Computed values

LaRh₂Al₅ [Immm] / r2SCAN / mean atomic volume 18.3 Å³/atom
BaSrCrRuO₆ [P6₃mc] / r2SCAN / mean atomic volume 12.9 Å³/atom
CeSm₂Ru₂ [C2/c] / r2SCAN / mean atomic volume 23.4 Å³/atom
B2 MgAu [Pm3̄m] / r2SCAN / mean atomic volume 17.5 Å³/atom [measured: volume = 17.48 Å³/atom (diffraction)]
KDy₂AlO₅ [I4/mcm] / r2SCAN / mean atomic volume 12.7 Å³/atom
Li5Fe3O8 [C2/m] / r²SCAN+U / mean atomic volume 8.6 Å³/atom
Pd₃Hg₅Te [I4̄m2] / r²SCAN+rVV10 / mean atomic volume 22.1 Å³/atom
Co₂BPSe₆ [P3̄1m] / r²SCAN+rVV10 / mean atomic volume 17.7 Å³/atom
KMnSb [P4/nmm] / r²SCAN+rVV10 / mean atomic volume 28.9 Å³/atom [measured: volume = 29.00 Å³/atom (diffraction)]
ZnAlN [P3m1] / r2SCAN / mean atomic volume 12.2 Å³/atom
rutile MgF₂ [P4₂/mnm] / r2SCAN / mean atomic volume 10.8 Å³/atom [measured: volume = 10.88 Å³/atom (diffraction)]
SrYPd2Bi3 [P-4m2] / r2SCAN / mean atomic volume 28.9 Å³/atom
AgMg2F6 [P42/mnm] / HSE06 / mean atomic volume 12.2 Å³/atom
Pd₅Ag₂Si₃ [P2₁/m], spin-paired calculation / r2SCAN / mean atomic volume 14.9 Å³/atom
Ti₃Nb₂Sb [Pmm2] / r2SCAN / mean atomic volume 18.0 Å³/atom
TmCrGe [Imma] / r2SCAN / mean atomic volume 19.0 Å³/atom